Computed values

According to GLLB-SC, germanium disulfide [#122] has a theoretical VBM–CBM gap of 4.2 eV. In experiments on GeS2 (amorphous), the optical gap is 3.2 eV (298 K, approximate).
According to hybrid DFT (HSE06), Ga4CN2O [I-42m] has a theoretical VBM–CBM gap of 2.7 eV.
At the DFT (r2SCAN) level, YCo2Ge2 [#139] (biaxial ε∥ = +1.5%, (001) plane) shows a unit-cell edge length a of 3.982 angstrom, a c lattice constant of 9.946 angstrom, a density of 7.414 g/cm^3, an average nearest-neighbor distance of 2.478 angstrom, a minimum first-shell distance around Ge of 2.324 angstrom and a longest Ge bond length in the first coordination shell of 2.576 angstrom. Experimentally, unstrained YCo2Ge2 (ThCr2Si2-type tetragonal, I4/mmm) has a = 3.97, c = 10.06 Å (300 K, powder x-ray diffraction).
At the AK13 level, In4P3As [Pmm2] shows a theoretical direct band gap of 1.359 eV.
According to DFT (r2SCAN), TlAlPAs [P3m1] has a V/N of 25 Å³ per atom.
According to DFT (r2SCAN), CsZn4BiAs2 [#123] (+1% axial strain in the [001] direction) (remark: without LO-TO splitting) has a maximum zone-center phonon frequency (no LO-TO splitting) of 215 cm⁻¹.
According to DFT (PBEsol), RhIr2 [#139] has a bulk resistivity at room temperature of 5 uOhm cm.
At the DFT (PBEsol) level, YInN2 [#156] shows a density of 5.823 g/cm^3, an average nearest-neighbor distance of 2.186 angstrom, a unit-cell edge length a of 3.709 angstrom, a c lattice constant of 5.547 angstrom and a ⟨dNN⟩ (In site, 4-fold coordination) of 2.197 angstrom.
At the hybrid DFT (HSE06) level, Ru2Ni [#164] (biaxial ε∥ = +1.6%, (0001) plane) shows a density of states within about 0.2 eV of the Fermi energy of 0.960 states/eV per atom and a ⟨vF⟩ of 5.013 10⁵ m/s.
According to DFT (r2SCAN), K2PdO2 [Immm] has a V/N of 16 Å³ per atom.
At the DFT (LDA) level, LiNa2AgI4 [#121] shows a harmonic average of the effective mass of holes over crystal directions of 2.031 m_e.
According to MS-B86bl, WRuIr2 [P4/mmm] has a formation energy of -0.3 eV per atom.
According to DFT (PBEsol), Y3GaN [#221] has a bulk resistivity at room temperature of 25 uOhm cm.
According to DFT (PBEsol), BaMg2O3 [#71] (under 8 GPa) has a lowest Γ-point phonon frequency excluding acoustic modes (imaginary reported as negative) of 127.4 cm⁻¹, a lattice thermal conductivity at 300 K, averaged over x, y and z of 13.61 W/(m·K) and an average lattice thermal conductivity of the isotopically pure crystal at 300 K of 13.91 W/(m·K).
According to hybrid DFT (HSE06), PtPd2 [P-3m1] (+3% biaxial strain in the (0001) plane) has a theoretical VBM–CBM gap of 0.0 eV.
According to optB88-vdW, B2 LaIn has a density of states within about 0.2 eV of the Fermi energy of 0.618 states/eV per atom and a ⟨vF⟩ of 3.390 10⁵ m/s.
At the sX-LDA level, CuAu-ordered CuAlSe2 [P-4m2] shows a theoretical direct band gap of 1.884 eV. Experiment gives CuAlSe2 (I-42d) a band gap of 2.7 eV.
At the r²SCAN+rVV10 level, ordered Sn0.4Si0.1Ge0.5 [#44] (biaxial ε∥ = -3%, (010) plane) shows a density of states within about 0.2 eV of the Fermi energy of 0.079 states/eV per atom.
According to DFT (PBEsol), Ti3SiC [#221] (fixed Ti3GaC cell) has a density of states within about 0.2 eV of the Fermi energy of 0.991 states/eV per atom, an unscreened plasma energy averaged over polarisation directions of 2.449 eV and a ρ × λ (directional average) of 16.92 10⁻¹⁶ Ω m².
At the SevenNet-l3i5 (machine-learned potential) level, ZrPd3Au2 [Cmmm] shows a K0 of 138 GPa.
According to DFT (PBEsol), SrYZn2Ga2 [#164] has a unit-cell edge length a of 4.436 angstrom, a c lattice constant of 7.628 angstrom, a density of 5.705 g/cm^3 and an average nearest-neighbor distance of 2.774 angstrom.
At the DFT (PBEsol) level, LiCo2IO6 [#146] shows a formation energy of -1.0 eV per atom.
According to DFT (PBEsol), Cs2Ag2Cd2Te3Se [#5] (remark: doubtful) has a static dielectric constant ε0 of 14.
According to hybrid DFT (HSE06), La3NAs2 [#71] has a K0 of 81 GPa.
According to LAK, NbCo4Al [#216] (+1.5% strain along [001], no Poisson relaxation) has a density of states within about 0.2 eV of the Fermi energy of 1.154 states/eV per atom.
At the DFT (PBEsol) level, Ba2YLuO5 [#1] shows a theoretical VBM–CBM gap of 2.5 eV.
At the DFT (r2SCAN) level, MgZn2SSe2 [#36] shows a formation energy of -1.1 eV per atom.
At the hybrid DFT (HSE06) level, In3Al3NP5 [#156] (under 1.5 GPa) shows a theoretical VBM–CBM gap of 0.3 eV.
According to DFT (LDA), rock salt strontium oxide [#225] (biaxial ε∥ = -1.6%, (001) plane) (remark: without LO-TO splitting) has a maximum zone-center phonon frequency (no LO-TO splitting) of 254 cm⁻¹. When unstrained SrO (Fm-3m) is measured, the highest zone-centre phonon is 224 cm⁻¹.
At the r²SCAN+SOC level, MoSi2 [P4/mmm] (on the lattice of FeSi2) shows a density of states within about 0.2 eV of the Fermi energy of 0.595 states/eV per atom.
At the SG4 level, TiWSi2C4 [P3m1] shows a density of states within about 0.2 eV of the Fermi energy of 0.389 states/eV per atom.
At the HISS level, NiIr3Co4 [#21] shows a density of states within about 0.4 eV of the Fermi energy of 0.376 states/eV per atom, a near-EF spin polarization of -29.14 % and a largest local spin magnetic moment μ_spin of 2.392 Bohr magnetons.